When Ca4Al6O12Te [I-43m] is calculated with r²SCANh, the atomic volume is 16.6 Å^3/atom.

We ran DFT-r2SCAN on orthorhombic AlO3Y [No. 62] and found that its atomic volume is 10.2 Å^3/atom. In the lab, AlO3Y (P63/mmc) shows a volume of 12.34 Å³/atom (diffraction).

When TlInS2-III [P63/mmc] is calculated with DFT-r2SCAN, the atomic volume is 24.2 Å^3/atom. In the lab, TlInS2 (P63/mmc) shows a volume of 23.63 Å³/atom (diffraction).

When wolframite-type ScNbO4 [P2/c] is calculated with r²SCAN+rVV10, the atomic volume is 11.5 Å^3/atom.

When Sc4TaRu5 [R-3m] is calculated with DFT-r2SCAN, the atomic volume is 16.1 Å^3/atom.

We ran DFT-HSE06 on monoclinic Al2S2Te [No. 9] and found that its atomic volume is 25.4 Å^3/atom.

We ran DFT-r2SCAN on tetragonal SnTbTe [No. 129] and found that its atomic volume is 28.3 Å^3/atom.

We ran DFT-r2SCAN on tetragonal SiTi2 [No. 140] and found that its atomic volume is 15.4 Å^3/atom.

We ran DFT-PBEsol on Heusler Cu2InTb and found that its atomic volume is 17.5 Å^3/atom. As measured, it has a volume of 18.10 Å³/atom (diffraction).

We ran DFT-r2SCAN on FeCoB3 [Cmcm] and found that its atomic volume is 7.7 Å^3/atom.

We ran DFT-HSE06 on zincblende ClCu and found that its atomic volume is 20.2 Å^3/atom. Measurements on it find a volume of 19.90 Å³/atom (diffraction).

We ran r²SCANh on CuZn2AlTe4 [I-42m] and found that its atomic volume is 27.9 Å^3/atom.